Calculated properties

Formula & Space group & Functional & Volume [A^3/atom] & expt. \\
\hline
antigorite (Mg$_{48}$Si$_{34}$O$_{85}$(OH)$_{62}$) & - & HSE06 & 10.2 & - \\
Fe2P-type Pt$_2$Ge & - & HSE06 & 15.3 & - \\
B2 RhAl & - & PET-OMat (a learned potential that was trained on PBE), at its own relaxed structure and not DFT's & 13.5 & - \\
Zn$_2$MoO$_4$(SeO$_3$) & P2$_1$ & r2SCAN+rVV10 & 13.5 & volume 13.87 Å³/atom (293 K, diffraction) \\
Ag$_3$CuS$_2$ & I4$_1$/amd & HSE06+D3 & 17.0 & volume 18.41 Å³/atom (diffraction) \\
Ba2ZrS4 & I4/mmm & MS2 & 27.9 & - \\
B1 RbBr & - & PBE & 43.2 & volume 40.65 Å³/atom (diffraction) \\
K2EuSiSe5 & P21/c & r2SCANh & 28.8 & volume 28.44 Å³/atom (171 K, diffraction) \\
orthorhombic SmAlO$_3$ & - & BLYP & 11.1 & volume 10.46 Å³/atom (diffraction) \\
Be & P6$_3$/mmc & vdW-DF3-opt2 & 7.8 & volume 8.11 Å³/atom (diffraction) \\
L12-ordered Fe$_3$Pt & - & r2SCAN+D3 & 13.0 & volume 14.49 Å³/atom (diffraction) \\
ThRh3 & Pm-3m & HSE06 & 17.0 & volume 18.17 Å³/atom (diffraction) \\
anatase (TiO$_2$) & - & r²SCAN & 11.4 & volume 11.36 Å³/atom (diffraction) \\
Ti$_3$AlC$_2$ MAX phase & - & LAK & 12.9 & - \\
RbBiGeS$_4$ & P2$_1$/c & revPBE+D3 & 26.4 & volume 27.41 Å³/atom (153 K, diffraction) \\
EuGa$_2$Se$_4$ & Fddd & rev-vdW-DF2 & 26.0 & volume 26.18 Å³/atom (diffraction) \\
TlPbI$_3$ & Cmcm & r2SCAN-L & 42.5 & volume 40.81 Å³/atom (diffraction) \\
CrB-type ScSi & Cmcm & AM05 & 17.6 & - \\
rock salt PbTe & Fm$\bar{3}$m & r2SCAN+D4 & 34.5 & volume 33.90 Å³/atom (diffraction) \\
Ca$_{10}$Ge$_{16}$B$_6$O$_{51}$ & Pba2 & r2SCAN0 & 11.2 & - \\
tetragonal CsPb$_2$Br$_5$ & I4/mcm & PBEsol & 33.5 & - \\
B20 PtAl & P213 & MS2 & 14.4 & - \\
TaCl$_5$ & C2/m & HSE06 & 35.4 & volume 26.38 Å³/atom (193 K, diffraction) \\
pyrite-type MnSe$_2$ & - & PBE0 & 22.4 & volume 22.02 Å³/atom (diffraction) \\